Simulation summary

r²SCAN predicts that SrHgGeSe4 in Ama2 has a n (E ∥ a) of 2.382, a refractive index for light polarized along the b axis of 2.551 and a n_c of 2.851.

r²SCAN gives Cu2ZnSiSe3S in Cm an index of refraction (polarization at polar angle 84° from z, azimuth 180° from x) of 2.754, a refractive index for light polarized along the b axis of 2.804 and an index of refraction (polarization at polar angle 6° from z, azimuth 0° from x) of 2.872.

r²SCAN predicts that MoTe2 in P-6m2 has a refractive index for light polarized perpendicular to the c axis of 4.112 and a n_c of 2.280. In the lab, MoTe2 (2H, P63/mmc) shows a refractive index of 4.9 (single crystal, in the basal plane, 77 K, long-wavelength limit, n-type) and a refractive index of 3.3 (at 1550 nm, along c, spectroscopic ellipsometry).

r²SCAN predicts that WSe2 in P-6m2 has a refractive index for light polarized perpendicular to the c axis of 3.624 and a n_c of 2.105. Experiment gives WSe2 (2H, P63/mmc) a refractive index of 4.35 (single crystal, in the basal plane, 298 K, long-wavelength limit, interference fringes). Experiment gives WSe2 (P63/mmc) a refractive index of 4.5.

r²SCAN gives GaZnPS in R3m a refractive index for light polarized perpendicular to the c axis of 2.711 and a n_c of 2.653.

r²SCAN predicts that Zn2GeSiAs4 in I-4 has a refractive index for light polarized perpendicular to the c axis of 3.470 and a n_c of 3.521.

r²SCAN predicts that B2S2O9 in C2 has an index of refraction (polarization at polar angle 9° from z, azimuth 0° from x) of 1.587, a refractive index for light polarized along the b axis of 1.617 and an index of refraction (polarization at polar angle 81° from z, azimuth 180° from x) of 1.624.

r²SCAN predicts that La3PdGa5O14 in P321 has a refractive index for light polarized perpendicular to the c axis of 2.040 and a n_c of 2.104.